Simulation summary

mBEEF predicts that Ti2SnS6 in P-3m1, No. 164 has an effective mass of electrons of 0.86 m₀.
r²SCAN gives Zr2Pd2LiAg in Amm2, No. 38 a volume per atom of 17.6 Å3/atom.
PET-MAD-S 1.6 (machine-learned potential) predicts that ordered Cd0.5Hg0.5Te in P-4m2, No. 115 (3 + 3 superlattice) has a volume per atom of 35.4 Å3/atom.
Measurements on ZrO2 (P21/c) find a volume of 11.73 Å³/atom (298 K, diffraction). MS1 predicts that anatase-type ZrO2 in I41/amd has a volume per atom of 14.5 Å3/atom.
Stillinger-Weber (force field) gives Cd4Hg2S3TeSe2 in Cm (-1.2% biaxial strain in the (001) plane) (remark: without LO-TO splitting) a highest Γ-point phonon frequency of 355 cm-1.
rVV10 gives CaAsS3 in R-3, No. 148 a volume per atom of 25.0 Å3/atom.
PBEsol predicts that Ga4AlP2Bi3 in Cm, No. 8 has a volume per atom of 26.5 Å3/atom.
vdW-DF-C09 gives AgInSn in Ima2, No. 46 a theoretical energy band gap of 0.00 eV.
r2SCAN+D3(BJ)-ATM predicts that LaCuO2 in P63/mmc, No. 194 has an effective mass of electrons of 0.84 m₀.
RS-DDH gives Lu2C3N6 in R-3c, No. 167 (+1.6% uniaxial strain along [1-100], other dimensions held) a theoretical energy band gap of 6.31 eV.
PET-MAD-S 1.6 (machine-learned potential) predicts that Mo2Al in Fmmm, No. 69 has a lowest optical phonon frequency at Γ (imaginary shown as negative) of 91.37 cm-1.
r²SCAN predicts that InAl3P2Sb2 in Cm (+0.75% shear strain between [010] and [001]) has a lowest optical phonon frequency at Γ (imaginary shown as negative) of 49.19 cm-1.